Crystal; Space group; Case; Functional; Remark; max. atomic spin moment m_s [μB]; lab value
CoSb2O6; No. 162; -; GGA-PBEsol; not the ground state; 2.612; CoSb2O6 (P42/mnm): ordered moment = 3.3 μB (powder, for Co, neutron diffraction)
W5Cr3N8; No. 156; -; HISS; -; 2.145; -
Na2Cu3Ge4O12; No. 2; -; r²SCAN; not the ground state; 0.689; -
Li2MnSiO4; Pmn21; -; HLE16; -; 4.637; -
HfZr3VN5; I4mm; (110) surface, 6.7 Å film; HSE12s; not the ground state; 2.123; -
MgHOF; Pnma; P substituting for O, 1 in 8; GGA-PBEsol; doubtful: two programs disagree under PBEsol; 0.352; -
fluorite UO2; -; -; v2-sregTM; -; 1.976; ordered moment = 1.74 μB (fluorite, for U, 5 K)
BaHSI; No. 186; neutral Va_{H} defect, 32-atom supercell; r²SCAN; doubtful: differences from other cells or methods may come from unequal k-meshes, smearings or other settings; 0.791; -
Mg3MnN3; No. 63; -; DFT-LDA; -; 1.629; -
PtCoO2; R-3m; W substituting for Pt, 1 in 7; GGA-PBEsol; doubtful: differences from other cells or methods may come from unequal k-meshes, smearings or other settings; 0.275; -
SrSnO3; No. 167; Ag_{Sr} defect, dopant: Ag, 25%; PBEsol+D3(BJ); doubtful: the cells may differ in a second way, such as a distortion that only some of them made, so their differences needn't come from the stated change; 0.334; -
BaCrS2; No. 129; -; GGA-PBEsol; -; 3.039; -
NbGa11Se18; No. 1; -; WC; -; 1.139; -
CaCrF5; No. 15; -; optPBE-vdW; -; 2.783; -
Rb2NiCl5; No. 107; (100) face, t_film = 17.6 Å; vdW-DF2; -; 0.662; -
MnAuO3; No. 11; (100) face, t_film = 4.4 Å; HSE; not the ground state; 3.466; -
Sc3CrS6; No. 148; -; PBEsol+U; -; 3.196; -
BaRuO4; No. 88; -; HSE; not the ground state; 1.140; -
CaLaPTe; No. 160; neutral Va_{La} defect, 28-atom supercell; GGA-PBEsol; doubtful: differences from other cells or methods may come from unequal k-meshes, smearings or other settings; 0.070; -
post-perovskite NaZnF3; No. 63; neutral Va_{Na} defect, 30-atom supercell; AM05+U; -; 0.064; -
V2Cr2GaSe8; No. 44; (110) face, t_film = 5.0 Å; GGA-PBEsol; -; 2.205; -
BaOsF6; No. 148; (11-20) face, t_film = 11.2 Å; r2SCAN+D3(BJ)-ATM; -; 1.187; -
CdMnBr4; No. 166; -; DFT-LDA; -; 4.335; -
GdTlTe2; No. 166; -; GGA-PBEsol; -; 6.764; -
Sr2CuP2O8; No. 12; (001) face, t_film = 6.3 Å; optB88-vdW; not the ground state; 0.561; -
YTiF6; No. 225; (001) face, t_film = 8.2 Å; r²SCAN; -; 0.719; -
MnSn4; No. 69; neutral O_{i} defect, 30-atom supercell; GGA-PBEsol; doubtful: the result may have an error that comes from the set-up or the analysis; 2.731; -
Rb3Mn2Br7; No. 139; -; PBEsol+U; not the ground state; 4.639; -
La4Ti3O12; No. 148; Mo_{Ti} defect (site 2 of 2), substituted fraction x = 1/6; HSE; doubtful: differences from other cells or methods may come from unequal k-meshes, smearings or other settings; 1.554; -
UCu2Si2; No. 139; (100) face, t_film = 7.8 Å; GGA-PBEsol; doubtful: the result may have an error that comes from the set-up or the analysis; 2.337; -
Ga3NPAs; No. 156; neutral Va_{As} defect (site 1 of 2), 36-atom supercell; optPBE-vdW; -; 0.201; -
CuF3; -; ultrathin sheet; MS1; -; 1.174; -